hcp magnesium (space group P63/mmc) | r2SCAN meta-GGA | Vzz(Mg): 0.05 ×10²¹ V/m² | ηQ(Mg): 0.00 | magnitude of the Mg quadrupole coupling constant: 0.220 MHz | maximum magnesium nuclear quadrupole resonance (NQR) frequency: 0.066 MHz [measured: quadrupole coupling 0.324 MHz (for Mg, for ²⁵Mg, at 4.2 K, by nuclear magnetic resonance, on a polycrystal)]
Au3Sn2Sb2 (space group C2/m) | r2SCAN+rVV10 | Drude plasma energy ħΩ_p: 5.91 eV | RMS Fermi velocity: 9.14 ×10⁵ m/s | electrical resistivity times electron MFP: 13.7 ×10⁻¹⁶ Ω m² | smallest principal plasma frequency: 4.77 eV | highest plasma frequency ωp in any direction: 6.57 eV | best-axis ρλ: 11.1 ×10⁻¹⁶ Ω m²
L21 Cu2ZnAl | r2SCAN meta-GGA | R(450 nm): 64 % | R(550 nm): 61 % | R(633 nm): 56 % | R(650 nm): 54 %
Y2Pt2S7 (space group Fd-3m) | r2SCAN meta-GGA | E_f: -1.26 eV per atom
Ca3Ag2Zn4 (space group C2/m) | r2SCAN meta-GGA | Vzz(Ag): 8.76 ×10²¹ V/m² | ηQ(Ag): 0.03
Rb2SmTmS4 (space group P2/m) | r2SCAN+rVV10 | a-axis hole mass mh,a: 0.63 m_0 | effective hole mass parallel to b: 0.63 m_0 | effective hole mass along the ab-plane normal: 4.2 m_0
potassium thioarsenite (space group P213) | r2SCAN+rVV10 | slope of Eg versus pressure: 18.5 meV/GPa | theoretical slope of Eg versus the natural logarithm of volume: -0.36 eV | theoretical logarithmic volume derivative of the minimum direct bandgap: -0.30 eV | inverse volume compressibility: 19.7 GPa
BaGeP (space group Pmma) | r2SCAN+rVV10 | Ba 5p PDOS per atom integrated over occupied states: 6.0 | normalized first moment of the occupied Ba 5p projected density of states about EF: -13.30 eV | Ge 4s PDOS per atom integrated over occupied states: 1.5 | normalized first moment of the occupied Ge 4s projected density of states about EF: -8.36 eV | Ge 4p PDOS per atom integrated over occupied states: 2.8 | P 3p PDOS per atom integrated over occupied states: 4.2
Na2LaAtO6 (space group R-3) | r2SCAN meta-GGA | O 2p PDOS per atom integrated over occupied states: 4.9 | O 2p-band center vs. VBM (occupied states): -1.49 eV
LaPtCu (space group P-6m2) | r2SCAN meta-GGA | bulk elastic modulus: 97 GPa
HfZrZn3 (space group Cmcm) | r2SCAN meta-GGA | C11: 169 GPa | C12: 82.1 GPa | C13: 88.9 GPa | C22: 215 GPa | C23: 60.8 GPa | C33: 217 GPa
AuTc(PO4)2 (space group P-1) | r2SCAN meta-GGA | electron effective mass along a direction 13° from [10−1]: 3.4 m_0 | me* at 16° from the (010) plane normal: 5.6 m_0 | electron effective mass along a direction 27° from [101]: 14 m_0
Fr2Hg3Te2 (space group C2/m) | r2SCAN+rVV10 | smallest mercury–mercury separation d_min: 2.74 Å | nearest-neighbour bond length d(Hg–Te): 2.89 Å | nearest-neighbour bond length d(Fr–Hg): 3.77 Å
K2Sc2SnS6 (space group C2/m) | r2SCAN+rVV10 | Vzz(K): -2.34 ×10²¹ V/m² | ηQ(K): 0.01 | magnitude of the K quadrupole coupling constant: 3.42 MHz | maximum potassium nuclear quadrupole resonance (NQR) frequency: 1.71 MHz | Vzz(Sc): 0.42 ×10²¹ V/m² | ηQ(Sc): 0.08
silicon (space group P2221) | r2SCAN meta-GGA | bulk elastic modulus: 90 GPa [measured: Si (cubic diamond, Fd-3m): bulk modulus 98 GPa (298 K)]
BaInGa3 (space group I4mm) | r2SCAN meta-GGA | interband imaginary permittivity ε″ at 0.5 eV: 49 | interband imaginary permittivity ε″ at 0.75 eV: 37 | interband imaginary permittivity ε″ at 1 eV: 22 | interband imaginary permittivity ε″ at 1.25 eV: 22 | interband imaginary permittivity ε″ at 1.5 eV: 27 | interband imaginary permittivity ε″ at 2 eV: 23